| Compound | Space group | Case | Method | Remark | Result | experiment |
|---|---|---|---|---|---|---|
| Cu2SnBr6 | - | two-dimensional crystal | hybrid DFT (HSE06) | - | ionization energy 6.75 eV | - |
| B1 InN | - | - | hybrid DFT (HSE06) | - | volume 12.5 Å³/atom | InN (P63mc): volume 15.39 Å³/atom (diffraction) |
| Sc2Pt3CuSi4 | P-4m2 | neutral Sc-on-Pt antisite defect (5-fold site), 40-atom supercell | hybrid DFT (HSE06) | - | density of states within about 0.4 eV of the Fermi level 0.337 states/eV per atom | - |
| La3PdAl3Si2 | P31m | - | DFT (r2SCAN) | - | density of states within about 0.4 eV of the Fermi level 0.457 states/eV per atom | - |
| TaNb2Mo13 | P4/mmm | - | HISS | - | volume 15.7 Å³/atom | - |
| (11-20)-oriented B5SbAs4 surface | R3m | t_film = 6.9 Å | DFT (r2SCAN) | - | surface energy 1.37 J/m2 | - |
| NaBa3Nb2O9 | P-3m1 | F substituting for O (next to 2 Nb), 1 in 18 | AM05 | - | density of states within about 0.4 eV of the Fermi level 0.448 states/eV per atom | - |
| (110)-oriented NbV2Mo surface | P4/mmm | t_film = 4.3 Å | hybrid DFT (HSE06) | - | density of states within about 0.2 eV of the Fermi level 1.129 states/eV per atom | - |
| Cd3Zn4S3Te4 | R3m | Bi dopant on a S site (site 2 of 3), on 1 of 9 sublattice sites | CAM-B3LYP | - | computed gap between filled and empty levels 0.000 eV | - |
| Co4NiCu | R3 | - | DFT (r2SCAN) | - | density of states within about 0.4 eV of the Fermi level 0.819 states/eV per atom; spin polarisation near the Fermi level -69.50 %; largest spin moment on one atom 1.943 μB | - |
| MoCo2Ni | I-4m2 | - | HSE12s | - | density of states within about 0.2 eV of the Fermi level 0.374 states/eV per atom; spin polarisation near the Fermi level -1.85 %; largest spin moment on one atom 2.413 μB | - |
| Sc2Pt9Zn | P4/mmm | neutral Sc vacancy, 24-atom supercell | DFT (PBEsol) | - | density of states within about 0.4 eV of the Fermi level 0.784 states/eV per atom | - |
| rock-salt ZrC | Fm-3m | Br substituting for C, 1 in 16 | DFT (r2SCAN) | - | lattice constant a 4.766 Å; mean distance from the doped site to its 6 nearest neighbours 2.582 Å; change in volume per atom 3.538 % | - |
| Mg2LaPd2 | I4/mmm | - | PET-OMat-S (machine-learned potential) | - | shear modulus (Hill average) 15.40 GPa; Young's modulus (Hill average) 42.94 GPa; elastic constant C11 79.18 GPa; elastic constant C12 60.15 GPa; elastic constant C13 56.72 GPa; elastic constant C33 108.7 GPa | - |
| WMoSe2Te2 | P-3m1 | - | HSE06+D3(BJ) | - | computed widest gap near the Fermi level 0.980 eV; computed gap between filled and empty levels 0.980 eV | - |
| Ca2Ag8BiSb | P-4m2 | - | DFT (r2SCAN) | - | density 8.303 g/cm³; mean distance to the nearest neighbour 2.971 Å; mean distance from Bi to its 16 nearest neighbours 3.355 Å; mean distance from Sb to its 16 nearest neighbours 3.344 Å | - |
| Ta2W3TiC6 | P4mm | Ge substituting for C (next to 4 Ta and 2 W), 1 in 24 | DFT (PBEsol) | - | density of states within about 0.4 eV of the Fermi level 0.379 states/eV per atom | - |
| TaNbW4Mo2 | P-4m2 | - | DFT (PBEsol) | - | elastic constant C33 480.7 GPa; elastic constant C44 110.2 GPa; Poisson's ratio (Hill average) 0.306 | - |
| ErZn | - | (110) film, about 7 Å thick, with Y for the outermost Er | DFT (PBEsol) | - | mean distance to the nearest neighbour 2.987 Å; height between the outermost atoms 4.865 Å; distance from a replaced site to the nearest atom of the rest of the film 2.998 Å | - |
| ScInTe3 | Cc | Y dopant on a Sc site, on 1 of 6 sublattice sites | DFT (r2SCAN) | doubtful: it includes the strain energy of another functional's geometry | substitution energy -0.58 eV | - |
| (101)-oriented BaCaSb surface | P4/nmm | t_film = 12.9 Å | DFT (PBEsol) | - | work function 3.36 eV | - |
| (110)-oriented AuCd-type MoPt surface | - | t_film = 4.6 Å | DFT (LDA) | - | computed band gap 0.00 eV | - |
| LiHTe | Pmc21 | - | DFT (PBEsol) | - | lattice constant a 6.781 Å; lattice constant b 4.445 Å; lattice constant c 8.886 Å; density 3.362 g/cm³; mean distance to the nearest neighbour 2.055 Å; shortest distance between two atoms 1.684 Å | - |
| AgCu4Al3 | Pmma | neutral Al-on-Ag antisite defect, 32-atom supercell, referenced to the pure elements | r2SCAN+SOC | doubtful: it includes the strain energy of another functional's geometry | defect formation energy -0.44 eV | - |